Crystal & Space group & Case & Method & Result & experimental value \\
\hline
Pt4GeSi & P4/mmm & - & PET-OMat-S (machine-learned potential) & bulk modulus K 182 GPa & - \\
LuTaN₂O & #26 & - & PBEsol & enthalpy of formation -1.97 eV per atom & - \\
NaGdSe₂ & #166 & - & PBEsol & lattice constant a 4.132 Å; unit-cell parameter c 20.62 Å; D_calc 5.527 g/cm^3; mean NN distance 2.905 Å; minimum first-shell distance around Na 3.014 Å; longest Na–neighbour distance in the first coordination sphere 3.014 Å & a = 4.166, c = 20.82 Å (NaFeO2 type) \\
CsAlSi & #187 & - & SOGGA11-X & calculated energy band gap 1.92 eV & - \\
Hf₃ON & #160 & lattice parameters set to Hf₃CN values & PBEsol & product of resistivity and electron mean free path along the c direction 8.156 10⁻¹⁶ Ω m² & - \\
BaSbO3 & R-3 & -0.75% biaxial strain in the (11-20) plane & evGW@r2SCAN & calculated energy band gap 1.86 eV & unstrained BaSbO3 (breathing-distorted cubic perovskite, Fm-3m): smallest direct gap = 2.54 eV (powder, 300 K, diffuse reflectance spectroscopy) \\
CdZn₂STe₂ & #119 & uniaxially strained by +3% along [001] & HSE06 & lowest ω_opt(Γ) (< 0 if imaginary) 41.68 cm^-1 & - \\
Al₅C₃N & #186 & ε_biax = +1% in the (0001) plane & HSE06 & calculated smallest valence-to-conduction band gap at the same k-point 2.542 eV & - \\